{"formula": "NaNO2", "sg": "C2/c", "xc": "r²SCAN", "calculated minimum direct energy gap [eV]": 2.93, "expt.": "NaNO2 (Imm2): optical gap 3.14 eV (293.15 K, optical absorption edge)"}
{"formula": "tetragonal Ba4Fe2O7", "sg": "P4/mmm, #123", "xc": "r2SCAN+U", "calculated minimum direct energy gap [eV]": 1.84}
{"formula": "monoclinic aluminium selenide (Al2Se3)", "sg": "Cc, #9", "xc": "PBE", "calculated minimum direct energy gap [eV]": 1.84, "expt.": "band gap 3.1 eV"}
{"formula": "monoclinic strontium bromide (SrBr2)", "sg": "P2_1/c, #14", "xc": "HSE06", "calculated minimum direct energy gap [eV]": 5.70}
{"formula": "hexagonal KRuO3", "sg": "P6_3/mmc, #194", "xc": "HSE06", "calculated minimum direct energy gap [eV]": 2.40}
{"formula": "TlAlO3", "sg": "Pnma", "xc": "HSE06", "calculated minimum direct energy gap [eV]": 2.21, "ρ_calc [g/cc]": 9.07, "decomposition energy ΔE_d (compound minus competing phases) [meV per atom]": 65}
{"formula": "trigonal K2W3Mo3Se6", "sg": "P321, #150", "xc": "HSE06", "calculated minimum direct energy gap [eV]": 0.65}
{"formula": "monoclinic beryllium tungstate (BeWO4)", "sg": "P2_1/c, #14", "xc": "r²SCAN", "calculated minimum direct energy gap [eV]": 5.20}
{"formula": "cubic CdBeS2", "sg": "F-43m, #216", "xc": "HSE06", "calculated minimum direct energy gap [eV]": 2.72}
{"formula": "triclinic AuTeBr7", "sg": "P-1, #2", "xc": "r2SCAN+rVV10", "calculated minimum direct energy gap [eV]": 1.19}
{"formula": "monoclinic UNbO4(OH)2", "sg": "P2_1/c, #14", "xc": "HSE06", "calculated minimum direct energy gap [eV]": 3.28}
{"formula": "GdCuS2", "sg": "P21/c", "xc": "PBE", "calculated minimum direct energy gap [eV]": 0.95}
{"formula": "monoclinic SiI2Br", "sg": "C2/m, #12", "xc": "r2SCAN+D4", "calculated minimum direct energy gap [eV]": 3.53}
{"formula": "PbGeS3", "sg": "P21/c", "xc": "r2SCAN+rVV10", "calculated minimum direct energy gap [eV]": 2.30, "expt.": "band gap 2.4 eV (monoclinic)"}
{"formula": "monoclinic HfIBr", "sg": "P2_1/m, #11", "xc": "HSEsol", "calculated minimum direct energy gap [eV]": 1.20, "ρ_calc [g/cc]": 7.14, "decomposition energy ΔE_d (compound minus competing phases) [meV per atom]": 56}
{"formula": "monoclinic Cs2SnBiAs", "sg": "C2/m, #12", "xc": "HSE06", "calculated minimum direct energy gap [eV]": 1.36}
{"formula": "rhombohedral Li4SrAs2", "sg": "R-3m, #166", "xc": "r²SCAN", "calculated minimum direct energy gap [eV]": 1.97}
{"formula": "monoclinic LuSbO4", "sg": "C2/c, #15", "xc": "HSE06", "calculated minimum direct energy gap [eV]": 4.05}
{"formula": "Rb3LaF6", "sg": "P21/c", "xc": "HSE06", "calculated minimum direct energy gap [eV]": 8.10}
{"formula": "monoclinic iron sesquioxide (Fe2O3)", "sg": "C2/m, #12", "xc": "r2SCAN+U", "calculated minimum direct energy gap [eV]": 1.89, "expt.": "Fe2O3 (corundum, R-3c): smallest direct gap 2.58 eV (photoelectrochemical spectral response)"}
{"formula": "SrLa2Al2O7", "sg": "I4mm", "xc": "r2SCANh", "calculated minimum direct energy gap [eV]": 4.41, "ρ_calc [g/cc]": 6.20, "decomposition energy ΔE_d (compound minus competing phases) [meV per atom]": 4}
{"formula": "orthorhombic AlHSe", "sg": "I2_12_12_1, #24", "xc": "r2SCAN+rVV10", "calculated minimum direct energy gap [eV]": 1.91}
{"formula": "triclinic Al(OH)F2", "sg": "P1, #1", "xc": "HSE06", "calculated minimum direct energy gap [eV]": 8.13}
{"formula": "rhombohedral Ni2CoTeO6", "sg": "R3, #146", "xc": "r²SCAN", "calculated minimum direct energy gap [eV]": 1.07}
{"formula": "HgIr2S4", "sg": "Fd-3m", "xc": "HSE06", "calculated minimum direct energy gap [eV]": 2.00}
{"formula": "hexagonal KSn2IrS6", "sg": "P6_3/mcm, #193", "xc": "r²SCAN", "calculated minimum direct energy gap [eV]": 2.11}
{"formula": "rhombohedral CsRb2Au3As2", "sg": "R-3m, #166", "xc": "HSE06", "calculated minimum direct energy gap [eV]": 1.83}
{"formula": "monoclinic Li3AgC4", "sg": "C2/m, #12", "xc": "HSE06", "calculated minimum direct energy gap [eV]": 3.83}
{"formula": "alpha-lanthanum metaborate", "xc": "HSE06", "calculated minimum direct energy gap [eV]": 7.40}
{"formula": "cubic CaY2O4", "sg": "Fd-3m, #227", "xc": "HSE06", "calculated minimum direct energy gap [eV]": 5.92}
{"formula": "α-silver difluoride", "xc": "HSE06", "calculated minimum direct energy gap [eV]": 2.68, "expt.": "band gap 2.2 eV (alpha-AgF2, ceramic, spectroscopic ellipsometry)"}
{"formula": "SbAsCl5F3", "sg": "Cm", "xc": "r2SCAN+D4", "calculated minimum direct energy gap [eV]": 2.70}